Simulation summary

NaMgAt₃ (P6₃/mmc, No. 194), at 3 GPa by r²SCAN -> calculated E_g^dir 1.922 eV
TlScF₆ (R-3, No. 148), +2.4% uniaxial strain along [0001] by M06-SX -> calculated E_g^dir 6.987 eV
AgAsO₃ (R-3, No. 148) by evGW0@r2SCAN -> calculated E_g^dir 2.458 eV
CdSn2O5 (Cmcm), on the lattice of ZnSn2O5 by DD-r2SCANH+SOC -> calculated E_g^dir 3.984 eV
Zr₂TaNb₅Se₁₂ (P1, No. 1) by WC -> calculated E_g^dir 0.531 eV
SiO2 (I-42d), +2% uniaxial strain along [110] by HSE -> calculated E_g^dir 7.496 eV [measured: unstrained SiO2 (P42/mnm): optical gap 8.75 eV (single crystal, 290 K, optical absorption threshold)]
KLiZnS₂ (I-4m2, No. 119) by B1WC -> calculated E_g^dir 3.576 eV
InAlS₃ (R3c, No. 161), -4.5% uniaxial strain along [0001] by HSE -> calculated E_g^dir 2.839 eV
In₃AlP₂As₂ (Pmm2, No. 25) by HSE12s -> calculated E_g^dir 1.364 eV
Pd₂Cl₅F₃ (Cm, No. 8) by GW (G0W0@r2SCAN) (remark: doubtful) -> calculated E_g^dir 1.381 eV
Zn₂CdHgS₃Se (Pm, No. 6), +2.4% biaxial strain in the (001) plane by evGW0@r2SCAN -> calculated E_g^dir 1.568 eV
LuIn₆GaN₈ (P3m1, No. 156) by r2SCAN+SOC -> calculated E_g^dir 0.484 eV
Ge₆Se₅Te (C2/m, No. 12) by mTASK -> calculated E_g^dir 0.364 eV
Au₃PSe₄ (Pmn2₁, No. 31) by HSEsol -> calculated E_g^dir 1.246 eV
ordered Ba₀.₇₅Ca₀.₂₅Se (P4/mmm, No. 123), -1.5% uniaxial strain along [110] by TASK -> calculated E_g^dir 3.317 eV
Cs₂SrOsO₆ (Fm-3m, No. 225) by DD-r2SCANH -> calculated E_g^dir 3.038 eV